First-principles data

Compound  Space group  Case  Functional  Remark  Result  measured
HfN  P63/mmc, No. 194  -  r2SCAN  -  density ρ 13.89 g cm⁻³; average distance from each atom to its closest neighbor 2.259 Å; cell parameter a 3.134 Å; lattice parameter c 5.412 Å; ⟨dNN⟩ (Hf site, 6-fold coordination) 2.259 Å  HfN (Fm-3m): density 14 g/cm³ (theoretical density)
cubic perovskite CoSrO3  -  -  vdW-DF-C09  -  magnetic moment per atom 0.5 μB per atom  saturation moment per atom 0.5 μB (cubic perovskite)
Pt2NbSi3  Pmc21, No. 26  -  PET-OMAD-S (machine-learned potential)  -  lowest Γ-point phonon frequency excluding acoustic modes (imaginary reported as negative) 44.74 cm^-1  -
CdSnO3  C2/m  +2% biaxial strain in the (010) plane, other dimensions held  LDA  doubtful: the gap is so narrow that the bands may be inverted  directionally averaged hole effective mass (harmonic mean) 2.741 mₑ  -
HScO2  Pmn21, No. 31  -  PBEsol  without LO-TO splitting  highest optical phonon frequency at Γ 2640 cm^-1  -
CuAgBr2  P-4m2, No. 115  -  vdW-DF-cx  -  lowest Γ-point phonon frequency excluding acoustic modes (imaginary reported as negative) -36.06 cm^-1  -
AlY5N6  P-6m2, No. 187  -  HSE06  -  calculated band gap 1.9 eV  -
Mn2P2S3Se3  R3  +2% biaxial strain in the (0001) plane  vdW-DF-cx  -  magnetic moment per atom 0.0 μB per atom  -
WMoSe2Te2  P3m1  -  rev-vdW-DF2  -  E_f -0.4 eV per atom  -
rhombohedral BiAgSe2  R-3m, No. 166  +0.8% biaxial strain in the (10-10) plane  PET-OMat-S (machine-learned potential)  -  atomic volume 25 Å³ per atom  unstrained BiAgSe2 (R-3m): volume 24.77 Å³/atom (diffraction)
C15 Al2Ca  -  +1% biaxial strain in the (001) plane  WC  -  D(E) averaged from about 0.2 eV below to about 0.2 eV above EF 0.459 states/eV per atom  -
Pb2HgI6  P3m1  -  PBEsol+D3  -  E_f -1.1 eV per atom  -
Hf3Si3N8  Imm2, No. 44  -  PET-OMat-S+D3(BJ) (machine-learned potential)  -  bulk modulus 160 GPa  -
ordered Rb0.5K0.5MgF3  Fm-3m, No. 225  -  vdW-DF2  doubtful  directionally averaged hole effective mass (harmonic mean) 2.721 mₑ  -
MoVSeTe3  P-3m1, No. 164  on the lattice of WMoSeTe3  rev-vdW-DF2  -  average distance from each atom to its closest neighbor 2.653 Å; ⟨dNN⟩ (V site, 6-fold coordination) 2.684 Å  -
InLiOTe  Pmm2, No. 25  -  PBE  -  E_f -0.9 eV per atom  -
ordered Mg0.25Zn0.75O  P3m1, No. 156  -1.2% biaxial strain in the (0001) plane  HSE06@PBE  -  calculated band gap 3.0 eV  Mg0.25Zn0.75O (alloy, wurtzite, P63mc): band gap 3.8 eV (film, 300 K, optical absorption)
Ti5SiN8  F-43m  -2% biaxial strain in the (001) plane  r2SCAN  -  me* 0.30 mₑ  -
Mn2Na4Rb2O5  P42/mnm, No. 136  -  PBE+U  -  cell parameter a 6.636 Å; lattice parameter c 10.65 Å  -
Sb2O3  Fd-3m, No. 227  -  r2SCAN+D3(BJ)  -  cell parameter a 11.06 Å; density ρ 5.726 g cm⁻³  a = 11.152 Å (senarmontite, cubic, 299 K), density 5.5 g/cm³ (senarmontite, specific gravity of mineral)
tetragonal Ruddlesden-Popper Hf2Sr3O7  -  -  SCAN  -  atomic volume 14 Å³ per atom  -
ordered Hf0.25Zr0.75O2  P-4m2, No. 115  +1.5% biaxial strain in the (001) plane, other dimensions held  PBE  doubtful  directionally averaged hole effective mass (harmonic mean) 1.470 mₑ  -
RhSr2O4  I4/mmm, No. 139  at 6 GPa  PET-OMat-S (machine-learned potential)  -  atomic volume 13 Å³ per atom  -
AlMo2N3  P-3m1, No. 164  at 1.5 GPa  PBE  -  calculated band gap 0.0 eV  -